As2Ba3Bi (P-62m) | r²SCAN+D3(BJ) | calculated Eg^dir 0.616 eV
HfSn2S3Se3 (P3m1) | B1WC | calculated Eg^dir 2.114 eV
C40 CrSi2 (P6222), -1.5% biaxial strain in the (0001) plane | revM11 | calculated Eg^dir 6.317 eV [experiment: unstrained CrSi2 (P6222): smallest direct gap = 0.67 eV (optical absorption)]
Cd2Mg3SSe4 (R3m) | HSE06 hybrid DFT | calculated Eg^dir 2.349 eV
CaIPSr (R3m), at the lattice parameters of SrCaAsI | HSE06 hybrid DFT | calculated Eg^dir 2.748 eV
Sc4La3BiO12 (scandium lanthanum bismuth oxide) (P1), under biaxial strain of +2% in the (001) plane | HSE06 hybrid DFT | calculated Eg^dir 4.739 eV
Cd3S2Te (Imm2) | evGW@r²SCAN | calculated Eg^dir 1.767 eV
Ga2TeS (P63mc), +0.8% biaxial strain in the (0001) plane | v2-sregTM | calculated Eg^dir 1.015 eV
GeHfO4 (Pmn2_1) | HSE06 hybrid DFT | calculated Eg^dir 3.956 eV
B4PAsSb2 (Pmm2) | HSE06 hybrid DFT | calculated Eg^dir 0.945 eV
SnPtO4 (Cmmm) | HSE06 hybrid DFT | calculated Eg^dir 1.410 eV
RbKAuAs (rubidium potassium gold arsenide) (Ama2), 1.5 GPa | BLYP | calculated Eg^dir 1.058 eV
Cs2HfI6 (cesium hafnium iodide) (Fm-3m) | HSE06 hybrid DFT | calculated Eg^dir 3.183 eV
NaLiTeO4 (I-4) | HSE06 hybrid DFT | calculated Eg^dir 5.037 eV
GaIn3P3Sb (R3m), uniaxial [1-100] strain of +1.5% | r²SCAN+SOC | calculated Eg^dir 0.214 eV
rutile-type ZrO2 (P42/mnm) | SCAN+rVV10 | calculated Eg^dir 4.091 eV [experiment: ZrO2 (monoclinic, P21/c): smallest direct gap = 5.3 eV (electron energy loss spectroscopy)]